Simulation summary

SnSiO4 (space group I41md), +1.2% biaxial strain in the (001) plane by PBEsol => volume per atom 10.2 A^3/atom
Be2KBO3F2 (space group R32, #155) by PBEsol => volume per atom 11.8 A^3/atom [lab value: volume = 11.78 Å³/atom (diffraction)]
VO2(R) by SevenNet-0 (machine-learned potential) (remark: doubtful: it relaxed to a cell whose proportions differ from the given one's by over 8%) => volume per atom 10.3 A^3/atom [lab value: volume = 9.77 Å³/atom (diffraction)]
gallium aluminum nitride (GaAl2N3) (space group P3m1, #156) by PET-OMat-S (machine-learned potential) => volume per atom 11.0 A^3/atom
GeZr2O6 (space group Immm, #71) by MACE-MPA-0 (machine-learned potential) => volume per atom 10.8 A^3/atom
zirconium molybdenum nitride (ZrMo3N4) (space group P-6m2, #187), ordered, space group P3m1, 6% unlike pairs by r2SCAN+rVV10 => volume per atom 10.5 A^3/atom
tin selenide (SnSe2) (space group P63/mmc, #194) by optB88-vdW => volume per atom 26.6 A^3/atom [lab value: SnSe2 (P-3m1): volume = 25.74 Å³/atom (diffraction)]
hafnium zirconium tantalum silicide (Hf2ZrTaSi4) (space group Pmmm, #47), external pressure of 12 GPa by PBE => volume per atom 15.9 A^3/atom